Q: What does PET-OMAD-S (machine-learned potential) give for WTeS₆ (No. 148) (remark: without LO-TO splitting)?
A: The highest optical phonon frequency at Γ is 403 cm⁻¹.

Task: estimate the CHGNet 0.3.0 (machine-learned potential) result for Ge3Si5 (Cmm2) (at 4 GPa) (remark: without LO-TO splitting).
Answer: highest optical phonon frequency at Γ 451 cm⁻¹

Task: estimate the PET-MAD-S 1.6+D3(BJ) (machine-learned potential) result for ScAl₂F₉ (No. 123) (remark: without LO-TO splitting).
Answer: highest optical phonon frequency at Γ 761 cm⁻¹

Q: What does LDA give for B2 TaRu (Pm-3m) (remark: without LO-TO splitting)?
A: The highest optical phonon frequency at Γ is 141 cm⁻¹.

Task: estimate the PBEsol result for CaBaTi₂O₆ (No. 99) (remark: without LO-TO splitting).
Answer: highest optical phonon frequency at Γ 805 cm⁻¹

Q: What does PET-OMat-S+D3(BJ) (machine-learned potential) give for Al₂AsSb (No. 160) (-0.8% biaxial strain in the (0001) plane) (remark: without LO-TO splitting)?
A: The highest optical phonon frequency at Γ is 366 cm⁻¹.

Task: estimate the PBEsol result for SrTiO3 (Amm2) (remark: without LO-TO splitting).
Answer: highest optical phonon frequency at Γ 544 cm⁻¹
As measured, SrTiO3 (cubic perovskite, Pm-3m) has a highest zone-centre phonon of 546.1 cm⁻¹ (single crystal, 300 K, FTIR reflectivity).

Q: What does PBEsol give for CaZnO₂ (No. 156) (remark: without LO-TO splitting)?
A: The highest optical phonon frequency at Γ is 519 cm⁻¹.

Task: estimate the MACE-MPA-0 (machine-learned potential) result for PdNi₆ (No. 148) (remark: without LO-TO splitting).
Answer: highest optical phonon frequency at Γ 243 cm⁻¹

Task: estimate the optB88-vdW result for CdHgAsCl (No. 156) (remark: without LO-TO splitting).
Answer: highest optical phonon frequency at Γ 188 cm⁻¹

Q: What does PBEsol give for WNi (No. 123) (+1.6% biaxial strain in the (001) plane, other dimensions held) (remark: without LO-TO splitting)?
A: The highest optical phonon frequency at Γ is 204 cm⁻¹.

Q: What does LDA give for Sr₂AsF (No. 123) (-3% biaxial strain in the (001) plane, other dimensions held) (remark: without LO-TO splitting)?
A: The highest optical phonon frequency at Γ is 326 cm⁻¹.

Q: What does MACE-MPA-0 (machine-learned potential) give for BiVO₄ (No. 65) (remark: doubtful: it relaxed to a cell whose proportions differ from the given one's by over 8%; without LO-TO splitting)?
A: The highest optical phonon frequency at Γ is 534 cm⁻¹.
In experiments on BiVO4 (monoclinic scheelite (clinobisvanite), C2/c), the highest zone-centre phonon is 826 cm⁻¹ (powder, Raman spectroscopy).

Q: What does PET-MAD-S 1.6 (machine-learned potential) give for vacancy-ordered double perovskite Cs₂SnI₆ (+1.5% biaxial strain in the (001) plane) (remark: without LO-TO splitting)?
A: The highest optical phonon frequency at Γ is 161 cm⁻¹.

Q: What does PBE give for θ-TaN (No. 187) (remark: without LO-TO splitting)?
A: The highest optical phonon frequency at Γ is 528 cm⁻¹.

Task: estimate the PBEsol result for 15R-ZnS (remark: without LO-TO splitting).
Answer: highest optical phonon frequency at Γ 338 cm⁻¹
In experiments on ZnS (F-43m), the highest zone-centre phonon is 277.5 cm⁻¹ (16 K, Raman scattering).